FeSO4 (Pnma): theory against experiment

Volume. Measurements give 11.81 Å³/atom (293 K, diffraction). Calculations give 12.31 Å³/atom with DFT-PBE, 11.85 Å³/atom with rev-vdW-DF2, 11.67 Å³/atom with DFT-PBEsol, 12.06 Å³/atom with DFT-HSE06, 12.89 Å³/atom with revPBE, 11.7 Å³/atom with PET-OMATPES (a learned potential that was trained on r2SCAN), at its own relaxed structure and not DFT's, 11.6 Å³/atom with HSEsol, 10.94 Å³/atom with DFT (LDA), 11.72 Å³/atom with vdW-DF-cx, 11.76 Å³/atom with vdW-DF3-opt2, 12.55 Å³/atom with BEEF-vdW, 11.8 Å³/atom with DFT-r2SCAN, 12.81 Å³/atom with BLYP and 11.79 Å³/atom with optB86b-vdW.